Calculated properties

* NaPtAtO6 (space group P312): DFT-r2SCAN mean atomic volume 14 Å^3/atom
* Cs$_2$SnSe$_2$S (space group C2/m, #12): r2SCAN with spin–orbit coupling spin splitting ΔE$_{VB}$ 0.00 meV, valence-band spin-splitting strength α$_v$ 0.00 eV Å, conduction-band spin splitting 0.00 meV, spin-splitting coefficient α$_{CB}$ 0.00 eV Å
* Fr$_2$HF (space group I4$_1$/amd, #141): r2SCAN+rVV10 m*$_{DOS}$ (electrons) 1.6 mₑ, effective density of states in the conduction band at room temperature 5.2e+19 per cm³, energy separation between the two lowest conduction bands 0.00 eV, effective hole mass 0.84 mₑ, density-of-states mass m$_d$* for holes 3.0 mₑ, effective density of states in the valence band at room temperature 1.3e+20 per cm³
* potassium gold iodide K$_4$AuI$_3$ (space group Cmmm, #65): r2SCAN+rVV10 energy offset between the first and second valence bands 0.52 eV
* CaAl$_2$SiO$_6$ (space group C2/c, #15): DFT-r2SCAN energy offset between the first and second valence bands 0.09 eV
* TmCuB$_5$O$_{10}$ (space group Ibam, #72): r2SCAN+U average atomic basin volume of thulium from Bader analysis 11.8 Å³, average atomic basin volume of copper from Bader analysis 9.3 Å³, average atomic basin volume of boron from Bader analysis 1.4 Å³, average atomic basin volume of oxygen from Bader analysis 13.6 Å³
* Ag$_2$VO(P$_2$O$_7$) (space group P2$_1$/c, #14): r2SCAN+U magnetisation μ$_{0M}$ 0.036 T
* La$_3$PtCu$_2$In$_3$ intermetallic (space group P$\bar{6}$2m, #189): DFT-r2SCAN mean atomic volume 24 Å^3/atom
* cesium gadolinium zinc telluride CsGdZnTe$_3$ (space group Cmcm, #63): r2SCAN+rVV10 electron effective mass along the a axis 1.2 mₑ, electron mass parallel to the c-axis 3.2 mₑ, effective electron mass in the b direction 27 mₑ
* CsAl(SeO$_4$)$_2$ (space group P$\bar{3}$, #147): DFT-r2SCAN shortest Se–O bond length 1.62 Å, shortest Al–O bond length 1.89 Å, shortest Cs–O bond length 3.12 Å
* Hg2CrTa2Se6 (space group C2/m): r2SCAN+rVV10 bandgap calculated with spin–orbit coupling (SOC) 0.00 eV
* Sr3Fe2OsO9 (space group P-3m1): r2SCAN+U mean atoms-in-molecules (AIM) charge on Sr 1.64 e, mean atoms-in-molecules (AIM) charge on Fe 1.91 e, mean atoms-in-molecules (AIM) charge on Os 2.54 e, mean atoms-in-molecules (AIM) charge on O -1.25 e
* La$_2$YPd$_4$Sn$_3$ intermetallic (space group P$\bar{4}$m2, #115): DFT-r2SCAN Fermi-level density of states g(E$_F$) in the presence of SOC 0.73 per eV per atom
* ordered Cs$_{0.5}$K$_{1.5}$AgP (space group Pm, #6): r2SCAN+rVV10 m*$_{DOS}$ (electrons) 0.43 mₑ, effective density of states in the conduction band at room temperature 7.1e+18 per cm³, energy separation between the two lowest conduction bands 0.52 eV, effective hole mass 5.6 mₑ, density-of-states mass m$_d$* for holes 9.0 mₑ, effective density of states in the valence band at room temperature 6.8e+20 per cm³
* Y2RuIrZn (space group Imm2): DFT-r2SCAN modulus of rigidity 39.3 GPa, tensile modulus 106 GPa, Poisson's ratio σ 0.35, mass per unit volume 8.95 g/cm³, bulk modulus (K) 117 GPa, A$_U$ 0.56
* LaInO3 (space group P63cm): DFT-HSE06 calculated band gap E$_g$ 3.6 eV
* La9Sn3C2 (space group P-3m1): DFT-r2SCAN magnetisation μ$_{0M}$ 0.049 T, spin polarization at the Fermi level 1 %
* CaAu2Ga5 (space group Immm): DFT-r2SCAN 3d-projected local density of states at the Fermi level per eV per calcium atom 0.20, 5d-projected local density of states at the Fermi level per eV per gold atom 0.10, 4s-projected local density of states at the Fermi level per eV per gallium atom 0.12, 4p-projected local density of states at the Fermi level per eV per gallium atom 0.27
* scandium ruthenium silicide ScRu$_2$Si$_2$ (space group I4/mmm, #139): DFT-r2SCAN average interband ε₂ between 800 and 2500 nm 24
* Y$_2$CuGa intermetallic (space group P4/mmm, #123): DFT-r2SCAN CIELAB lightness 74, CIE 1976 a* coordinate 0.00, colour coordinate b* 1, CIE 1976 a,b chroma 1
* Ca2Fe2P2N (space group C2/m): DFT-r2SCAN Curie–Weiss temperature -1470 K
* Rb2LaPuSe4 (space group P2/m): r2SCAN+rVV10 effective density of states in the valence band at room temperature 2.5e+20 per cm³, energy separation to the next valence band of the same spin 0.00 eV, magnitude of the VBM offset between spin channels 1.14 eV
* lithium silver gallium fluoride LiAgGaF$_5$ (space group C2/c, #15): DFT-r2SCAN ∂E$_g$/∂p -35.2 meV/GPa, calculated volumetric deformation potential of the energy gap 1.46 eV, calculated direct band gap deformation potential ∂E$_g$,dir/∂ln V 1.46 eV, bulk modulus (K) 41.4 GPa
* radium yttrium osmium oxide Ra$_2$YOsO$_6$ (space group Fm$\bar{3}$m, #225): DFT-r2SCAN electron effective mass m* 0.81 mₑ
* cubic Cs4NaPu3Br12 (space group Im-3m): r2SCAN+rVV10 calculated energy gap for the semiconducting spin direction 4.92 eV
* calcium osmium fluoride CaOsF$_6$ (space group R$\bar{3}$, #148): DFT-r2SCAN hole effective mass along the c axis 19 mₑ
* BaHg$_2$Tl$_2$ intermetallic (space group P4$_2$/mnm, #136): DFT-r2SCAN mean atomic volume 30 Å^3/atom; vs experiment: volume = 29.02 Å³/atom (293 K, diffraction)
* TaWRh$_6$ intermetallic (space group P4/mmm, #123): DFT-r2SCAN reflectance at 450 nm 66 %, reflectance at 550 nm 65 %, reflectance at 633 nm 63 %, reflectance at 650 nm 63 %
* C$_{13}$H$_{14}$N$_3$O$_4$P (space group C2, #5): DFT-HSE06 calculated band gap E$_g$ 3.3 eV
* nickel ruthenium phosphide NiRuP (space group P4/nmm, #129): DFT-r2SCAN unscreened plasma energy of the conduction electrons 4.31 eV, minimum principal-axis bare plasma energy ħω_p,min 4.14 eV, lowest bulk plasmon energy 22.28 eV, LSPR quality factor −ε′/ε″ (λ = 633 nm) 0.10, solar absorptance at zero transmittance 42 %, fraction of daylight transmitted by a 10-nm-thick film 26 %
* tantalum oxide Ta$_3$O$_8$ (space group Pmma, #51): DFT-r2SCAN number of 5d electrons per tantalum atom in filled states 2.2, DOS-weighted average of E − E$_F$ over occupied Ta 5d states -3.74 eV, number of 2p electrons per oxygen atom in filled states 4.8, DOS-weighted average of E − E$_F$ over occupied O 2p states -2.43 eV
* ZnAl2S4 (space group Fd-3m): GW (G0W0 from r2SCAN) calculated band gap E$_g$ 4.0 eV; vs experiment: band gap = 3.42 eV (spinel)